First-principles data

Formula	Symmetry	System	experimental value	Functional	Remark	Volume [Å³/atom]
Hf2TiSiC4	P3m1	P3m1-ordered, unlike-pair fraction 40%	-	HSE06	-	13.6
Ti5Mo3	P4/mmm	-	-	PBEsol	doubtful: it relaxed to a cell whose proportions differ from the given one's by over 8%	15.8
CuAuInAlTe4	I-4	-	-	r2SCAN+rVV10+SOC	-	29.6
SnHgSe2	P4/mmm	-	-	PBEsol	-	24.4
Re4CrSi3	I4/mcm	-	-	SevenNet-0 (machine-learned potential)	-	13.5
Sb4MnSe8	R-3m	+0.8% biaxial strain in the (0001) plane	-	PBEsol	-	25.1
HfPd	P4/nmm	-1.5% biaxial strain in the (110) plane	-	PBEsol	-	17.4
C12H16CdN2O8	C2/m	at 4.5 gigapascals	C12H16CdN2O8 (C2/m) at ambient pressure: volume 9.86 Å³/atom (293 K, diffraction)	HSE06+D3(BJ)	-	8.1